First-principles data

r²SCAN predicts that ordered ZnS<sub>0.5</sub>Te<sub>0.5</sub> (R3m, no. 160) (under uniaxial strain of +2.25% in the [0001] direction, other dimensions fixed) has a lowest optical phonon at the zone centre (negative if imaginary) of 57.19 cm⁻¹. r²SCAN gives PtPdSi<sub>2</sub> (Pmc2<sub>1</sub>, no. 26) (uniaxial strain ε = -2% along [001]) a lattice constant a of 3.562 Å, a lattice constant b of 6.070 Å, a lattice constant c of 5.489 Å, a density of 10.01 g/cm³, a mean distance to the nearest neighbour of 2.419 Å and a shortest distance from Pd to its first shell of neighbours of 2.438 Å. DFT-LDA gives InVTe4 (P-6m2) (spins alternating (0001) planes) a net magnetic moment of 0.00 μB/atom. LAK predicts that ordered Ga<sub>0.875</sub>In<sub>0.125</sub>N (Cmmm, no. 65) has a calculated band gap of 1.00 eV. PET-OMat-S (machine-learned potential) predicts that rock-salt sodium iodide has a volume of 34.9 Å³/atom. As measured, it has a volume of 33.90 Å³/atom (diffraction). HSE predicts that CuGaW<sub>2</sub>O<sub>8</sub> (P2, no. 3) has a calculated smallest direct gap of 1.368 eV. GGA-PBEsol gives a sheet of CdTiCl6 a lattice constant a of 6.390 Å, a mean distance to the nearest neighbour of 2.378 Å, a height between the outermost atoms of 2.776 Å, a shortest distance from Cd to its first shell of neighbours of 2.602 Å and a longest distance from Cd to its first shell of neighbours of 2.602 Å. PET-OMAD-S (machine-learned potential) gives InAl2Sb3 (P1) (+4.5% uniaxial strain along [001], other dimensions held) an energy relative to the unstrained cell of 15.57 meV/atom and a uniaxial stress, positive in tension of 3.493 GPa. PBE+D3(BJ) gives ZrMoS<sub>4</sub> (P-6m2, no. 187) (under uniaxial strain of +1.6% in the [0001] direction, other dimensions fixed) (remark: doubtful) a density of states within about 0.2 eV of the Fermi level of 0.163 states/eV per atom. PET-MAD-S 1.6 (machine-learned potential) predicts that YAlN<sub>2</sub> (P4/mmm, no. 123) has a bulk modulus of 175 GPa. GGA-PBE gives Ti2Si3C5 (R3m) a mean electron effective mass of 0.85 m_e. GGA-PBE gives tetragonal hafnium oxide (at 10 GPa) (remark: doubtful) a static dielectric constant of 43.9. Measurements on HfO2 (phase not stated) find a static permittivity of 25 (gate dielectric). PBE0@PBE predicts that rhombohedral Ba<sub>2</sub>BiTaO<sub>6</sub> (-1.5% isotropic strain within the (10-10) plane) has a calculated smallest direct gap of 4.117 eV. Experiment gives Ba2BiTaO6 (R-3) a band gap of 3.2 eV (film, 40 nm, optical absorption). GGA-PBEsol predicts that SnHf2SiO8 (Pmmn) has a hole mass (harmonic mean over directions) of 1.995 m_e and an energy relative to the Immm order of 7.699 meV/atom. PET-OMat-S (machine-learned potential) predicts that Hf<sub>4</sub>C<sub>3</sub>N (R-3m, no. 166) (+2.4% isotropic strain within the (11-20) plane) has an energy relative to the unstrained cell of 22.41 meV/atom and a mean in-plane stress, positive in tension of 11.66 GPa. PET-OMat-S (machine-learned potential) gives chalcopyrite copper indium diselenide (-1% isotropic strain within the (001) plane) a volume of 25.2 Å³/atom. Experimentally, unstrained CuInSe2 (I-42d) has a volume of 24.24 Å³/atom (diffraction).